We ran DFT-PBEsol on Sc at the Ti position in Hf3TiAl8 (R3m) (1/4 substitution) and found that its near-Fermi-level density of states (DOS, window half-width ≈ 0.4 eV) is 0.404 states/eV per atom.

We ran DFT-PBEsol on Ga substituting for In in Mg2Ag3In (Cmmm) (16.7% Ga) and found that its near-Fermi-level density of states (DOS, window half-width ≈ 0.4 eV) is 0.244 states/eV per atom.

We ran DFT-r2SCAN on Hf2GaC (Cmcm) and found that its near-Fermi-level density of states (DOS, window half-width ≈ 0.4 eV) is 0.289 states/eV per atom.

When Cu3Au-type MnNi3 is calculated with DFT-HSE06, the near-Fermi-level density of states (DOS, window half-width ≈ 0.4 eV) is 0.307 states/eV per atom, the degree of spin polarisation around EF is -23.33 % and the maximum local spin moment is 3.842 μB. As measured, it has an ordered moment of 3.18 μB (Cu3Au type, ordered, for Mn, 298 K, neutron diffraction).

When W3Pd (Pm-3n) is calculated with LAK, the near-Fermi-level density of states (DOS, window half-width ≈ 0.4 eV) is 0.883 states/eV per atom.

We ran DFT-HSE06 on a neutral Zn-on-Al antisite in CaZn2AlSi (I-4m2) (25-atom cell) and found that its near-Fermi-level density of states (DOS, window half-width ≈ 0.4 eV) is 0.189 states/eV per atom.

We ran DFT-PBEsol on neutral antisite Pd on the Pt sublattice (site 2 of 2) in Ba8Pt3Pd2 (C2/m) (26-atom supercell) and found that its near-Fermi-level density of states (DOS, window half-width ≈ 0.4 eV) is 0.528 states/eV per atom.

When Au substituting for Ag (next to 8 Ag, 2 In and 2 Sb) in Ag6InSb (P4/mmm) (1 in 24) is calculated with DFT-HSE06, the near-Fermi-level density of states (DOS, window half-width ≈ 0.4 eV) is 0.232 states/eV per atom.

When a neutral Rh interstitial in Y3IrRhPtZn3 (P3) (27-atom cell) is calculated with DFT-r2SCAN, the near-Fermi-level density of states (DOS, window half-width ≈ 0.4 eV) is 0.483 states/eV per atom.

We ran DFT-r2SCAN on Pb at the Mg position in MgCu5 (F-43m) (1/4 substitution) and found that its near-Fermi-level density of states (DOS, window half-width ≈ 0.4 eV) is 0.329 states/eV per atom.

We ran AM05 on Ga at the Zn position in Sc2RuZn4 (P4/nmm) (1/16 substitution) and found that its near-Fermi-level density of states (DOS, window half-width ≈ 0.4 eV) is 0.333 states/eV per atom.

When Zr at the Ga position in L12 Fe3Ga (1/8 substitution) is calculated with DFT-r2SCAN, the near-Fermi-level density of states (DOS, window half-width ≈ 0.4 eV) is 0.505 states/eV per atom, the degree of spin polarisation around EF is -48.83 %, the net μ_spin per cell is 56.36 μB and the maximum local spin moment is 2.514 μB.

When rock-salt CrN (Fm-3m) is calculated with DFT-PBEsol (remark: not the ground state), the near-Fermi-level density of states (DOS, window half-width ≈ 0.4 eV) is 1.037 states/eV per atom, the degree of spin polarisation around EF is 45.60 % and the maximum local spin moment is 1.648 μB. In experiments on it, the ordered moment is 2.4 μB (for Cr, in the orthorhombic phase below the Néel point, by neutron diffraction).

We ran TM on Te at the B position (site 2 of 3) in YB4 (P4/mbm) (1/32 substitution) and found that its near-Fermi-level density of states (DOS, window half-width ≈ 0.4 eV) is 0.143 states/eV per atom.

We ran r2SCAN+D3(BJ) on S substituting for O (3-fold site) in CaCuO2 (Cmcm) (1 in 16) and found that its near-Fermi-level density of states (DOS, window half-width ≈ 0.4 eV) is 0.160 states/eV per atom.

When Ti2Ir6B (Fm-3m) is calculated with DFT (LDA), the near-Fermi-level density of states (DOS, window half-width ≈ 0.4 eV) is 0.396 states/eV per atom.